Experiment gives unstrained InP (zincblende, F-43m) a band gap of 1.42 eV. GW (G₀W₀@LDA) gives zinc-blende InP (F-43m) (+1.5% biaxial strain in the (001) plane) a calculated E_gap of 1.07 eV.
As measured, unstrained MgO (Fm-3m) has a band gap of 7.8 eV. HSE06@PBE predicts that rocksalt MgO (biaxially strained by +1% in the (111) plane) has a calculated E_gap of 6.28 eV.